First-principles data

Within DFT-PBEsol, Rb<sub>3</sub>CdH<sub>5</sub> (space group I4/mcm) (under biaxial strain of +0.8% in the (001) plane) is found to have a calculated direct band gap of 3.036 eV.
Within PET-OMAD-S+D3(BJ) (machine-learned potential), Cu2O (space group Pn-3m) is found to have a volume per atom of 12.2 Å³/atom. In the lab, it shows a volume of 12.96 Å³/atom (diffraction).